First-principles data

formula & symmetry & theory & vertex-corrected QSGW band gap [eV] & E$_{g}$^dir (QSGW + vertex) [eV] & expt. \\
\hline
BaTiS3 & Pnma & QSGW with the vertex & 1.14 & 1.14 & BaTiS3 (hexagonal, P63cm): band gap = 0.3 eV (approximate value); BaTiS3 (quasi-1D hexagonal, P63cm): band gap = 0.35 eV (polarised infrared transmission) \\